## LaAgGa6 [P4/mmm]
HSE06 results
electronic density of states near the Fermi level (within about 0.2 eV): 0.186 states/eV per atom

## InPO4 [I41/amd]
PBEsol results
elastic-constant Debye temperature TD: 514.6 K

## Ti2Os3P2 [R3m]
r²SCAN0+SOC results
V/N: 14 A^3/atom

## In3GaAl2N6 [P3m1], -1.2% biaxial strain in the (0001) plane
r²SCAN+D3(BJ)-ATM results
V/N: 13 A^3/atom

## Ba2LuO3Br [P4/nmm]
PBEsol+D3(BJ) results
CBM effective mass: 0.70 mₑ

## K2PbGeBr6 [R3], external pressure of 3 GPa
SevenNet-l3i5 (machine-learned potential) results
V/N: 32 A^3/atom

## VPd2Cd [Cmmm]
r2SCAN results
V/N: 15 A^3/atom

## Y2AgGe [Amm2], at the lattice parameters of Y2AgSi
r2SCAN results
electron-phonon coupling parameter: 0.204
mean free path of electrons at 300 K: 7.266 nm

## V2Pd2C [R-3m]
HSE06 results
enthalpy of formation: -0.5 eV/atom

## Zr2CuH2 [I4/mmm], at the lattice parameters of Zr2PdH2
revTPSS results
computed energy band gap: 0.0 eV

## Mg2RuGa3 [R-3m], -2% equibiaxial strain in (0001)
r2SCAN results
remark: without LO-TO splitting
highest phonon wavenumber at q = 0 (without LO–TO splitting): 331 cm-1

## Ge2N2O [Cmc21], +3% [010] uniaxial strain
r²SCAN+D3(BJ)-ATM results
remark: without LO-TO splitting
highest phonon wavenumber at q = 0 (without LO–TO splitting): 915 cm-1

## Au3AsTe4 [I-42m], +2.25% biaxial strain in the (001) plane
r²SCAN+D4 results
V/N: 30 A^3/atom

## RbLaSeTe [R3m]
r2SCAN results
CBM effective mass: 0.63 mₑ

## ZnCdSSe [Cm]
BLYP+D3(BJ) results
computed Eg^dir: 1.172 eV
experiment: Cd0.5Zn0.5S0.5Se0.5 (wurtzite, P63mc): band gap 2.45 eV (film, 300 K, optical transmission)

## Ca2CdIBr5 [Cm], +2.4% [010] uniaxial strain
vdW-DF-C09 results
computed energy band gap: 2.6 eV

## B8 MgTe, +3% equibiaxial strain in (11-20)
r2SCAN results
computed Eg^dir: 2.441 eV
experiment: unstrained MgTe (F-43m): band gap 3.6 eV

## Al7P4Sb3 [R3m]
HSE06 results
computed energy band gap: 0.9 eV

## TaRh2Cu [P4/mmm]
PET-OMat-S (machine-learned potential) results
frequency of the lowest Γ-point optical mode (negative values denote imaginary frequencies): 110.2 cm-1

## La2Pd2Si [Immm]
PET-OMAD-S (machine-learned potential) results
frequency of the lowest Γ-point optical mode (negative values denote imaginary frequencies): 71.50 cm-1

## CdZn2Se2Te [P3m1]
PET-OMat-S+D3(BJ) (machine-learned potential) results
V/N: 26 A^3/atom

## HfMnCuRh [F-43m]
PBEsol+DMFT results
long-time d-shell moment in the paramagnet (maximum over sites): 3.732 μB
maximum short-time (τ = 0) d-shell moment: 3.852 μB

## SrMg2TeO6 [R-3]
MACE-MPA-0+D3(BJ) (machine-learned potential) results
polycrystalline shear modulus in the Voigt-Reuss-Hill approximation: 71.61 GPa
VRH-averaged elastic modulus E: 182.0 GPa
second-order elastic constant C11: 237.5 GPa
second-order elastic constant C12: 88.71 GPa
second-order elastic constant C13: 71.53 GPa
second-order elastic constant C33: 252.6 GPa

## LiN3 [R-3m]
MS-PBEl results
V/N: 12 A^3/atom

## RuIr2Cu [P4/mmm]
HSE06 results
elastic-constant Debye temperature TD: 440.2 K

## ordered ZnS0.5Se0.5 [P-4m2], +2.4% equibiaxial strain in (001)
LAK results
ΔE vs. the undeformed cell: 4.976 meV/atom
average in-plane stress (tensile positive): 1.713 GPa

## ordered Si0.5Ge0.5 [P-3m1], -1.5% equibiaxial strain in (0001)
Tersoff (force field) results
V/N: 21 A^3/atom

## Zr2Mo3Ir [R-3m]
HSE06 results
remark: without LO-TO splitting
highest phonon wavenumber at q = 0 (without LO–TO splitting): 299 cm-1

## InGa2Zn [P4/mmm], at the lattice parameters of InGa2Sn
OFR2 results
electronic density of states near the Fermi level (within about 0.2 eV): 0.469 states/eV per atom

## LiAgGa2S4 [I-4]
PET-MAD-S 1.6 (machine-learned potential) results
frequency of the lowest Γ-point optical mode (negative values denote imaginary frequencies): 60.57 cm-1

## Zn3S2Te [Imm2]
r2SCAN results
remark: doubtful
hole effective mass (harmonic mean over directions): 0.510 mₑ

## ordered Ge0.25Si0.75 [P-6m2], at the lattice parameters of SnSi3
HSE06 results
remark: without LO-TO splitting
highest phonon wavenumber at q = 0 (without LO–TO splitting): 451 cm-1
experiment: Ge0.25Si0.75 (diamond-type random alloy, Fd-3m): highest zone-centre phonon 502 cm⁻¹ (film, 300 K, Raman scattering)